| compound | space group | case | measured | functional | remark | result |
|---|---|---|---|---|---|---|
| ordered PbSe0.5Te0.5 | P4/mmm | - | PbSe0.5Te0.5 (alloy, Fm-3m): band gap 0.3 eV (300 K, optical gap) | HSE06 hybrid DFT | - | calculated direct gap Eg,dir 0.579 eV |
| RbPbCl3 | I4/mcm | - | - | HISS | - | calculated direct gap Eg,dir 3.457 eV |
| Sb2Se2Te | R-3m | ε_[11-20] = -1%, uniaxial | - | TASK | - | calculated direct gap Eg,dir 1.002 eV |
| GeGaBiSe | P3m1 | - | - | BLYP+D3 | doubtful: it relaxed to a cell whose proportions differ from the given one's by over 8% | calculated direct gap Eg,dir 0.778 eV |
| LiCaCl3 | Cmc21 | under +2.25% shear between [001] and [010] | - | DD-PBE0 | - | calculated direct gap Eg,dir 8.266 eV |
| C12H4Br4O2 | P21/c | at 4 GPa | - | r2SCAN meta-GGA | - | calculated direct gap Eg,dir 1.019 eV |
| ZrS3 | Cmcm | +1% uniaxial strain along [001] | unstrained ZrS3 (ZrSe3 type, P21/m): smallest direct gap 2.57 eV (single crystal, E perpendicular to b, optical absorption) | r2SCAN meta-GGA | - | calculated direct gap Eg,dir 1.396 eV |
| In3GaS4 | Cm | +2% biaxial strain in the (100) plane | - | HSE06+D3(BJ) | - | calculated direct gap Eg,dir 1.325 eV |
| C7H5Bi | Pc | - | - | HSE06+D3 | - | calculated direct gap Eg,dir 2.092 eV; polycrystalline shear modulus in the Voigt-Reuss-Hill approximation 4.55 GPa; VRH Young's modulus 11.94 GPa; VRH Poisson's ratio 0.312 |
| Al7PSb6 | I-4m2 | ε_[100] = +1%, uniaxial | - | r2SCAN meta-GGA | - | calculated direct gap Eg,dir 1.092 eV |
| GaAsAl4N2P4 | Cm | in the InGaAl4N2P4 lattice | - | DD-RSH-CAM | - | calculated direct gap Eg,dir 1.552 eV |
| Ge2SiN4 | I-42d | +2% uniaxial strain along [001] | - | HSE06 hybrid DFT | - | calculated direct gap Eg,dir 4.429 eV; median optical excitation energy 10.68 eV; E_strain 2.797 meV atom⁻¹; σ_uniaxial (tensile > 0) 4.326 GPa |
| Bi2S3 | P21/c | - | Bi2S3 (Pnma): smallest direct gap 1.7 eV (electrodeposited film) | PBE0 | - | calculated direct gap Eg,dir 1.825 eV |
| MgCd5S2Te4 | P3m1 | - | - | DFT (PBEsol) | - | calculated direct gap Eg,dir 0.171 eV |
| YbH4As2 | I41/amd | - | - | r2SCAN meta-GGA | 4f levels left out | calculated direct gap Eg,dir 2.092 eV |
| K2PdBr6 | R-3 | - | - | HSE12 | - | calculated direct gap Eg,dir 1.735 eV |